alpha-quartz SiO2: calculated and measured properties

Transverse speed of sound: calculated: PBEsol 3.561 km/s; SevenNet-0 (machine-learned potential) 4.175 km/s; PET-OMAD-S (machine-learned potential) 3.936 km/s; BKS (force field) 3.979 km/s; CHGNet 0.3.0 (machine-learned potential) 3.962 km/s; Vashishta (force field) 3.218 km/s; PBE 4.12 km/s; non-SCC DFTB (tight binding) 3.611 km/s; PET-OMat-S (machine-learned potential) 4.137 km/s; r2SCAN 4.066 km/s; PBE+D3(BJ) 3.966 km/s; rigid-ion Morse (force field) 3.943 km/s; MACE-MPA-0 (machine-learned potential) 4.133 km/s; rev-vdW-DF2 3.92 km/s | lab: 4.09 km/s (295 K, Voigt-Reuss-Hill average of measured elastic constants); 3850 m/s, or 3.85 km/s (quartz, single crystal, 0° Y-cut thickness shear, constant field)
Density: calculated: r2SCAN 2.63 g/cm³; PBE 2.486 g/cm³; PBEsol 2.579 g/cm³; r2SCAN+U 2.63 g/cm³ | lab: 2.65 g/cm³ (α-quartz (low quartz)); 2.649 g/cm³ (quartz, 298 K); 2.6 g/cm³ (quartz, citrine variety)
Longitudinal speed of sound: calculated: SevenNet-0 (machine-learned potential) 6.094 km/s; PET-OMAD-S (machine-learned potential) 5.798 km/s; PBE+D3(BJ) 6.107 km/s; PBEsol 5.579 km/s; rigid-ion Morse (force field) 5.936 km/s; r2SCAN 6.033 km/s; CHGNet 0.3.0 (machine-learned potential) 6.297 km/s; PBE 5.91 km/s; BKS (force field) 6.053 km/s; MACE-MPA-0 (machine-learned potential) 6.067 km/s; rev-vdW-DF2 6.107 km/s; Vashishta (force field) 5.324 km/s; non-SCC DFTB (tight binding) 5.147 km/s; PET-OMat-S (machine-learned potential) 6.183 km/s | lab: 5.74 km/s (quartz, single crystal, natural); 5900 m/s, or 5.9 km/s (quartz)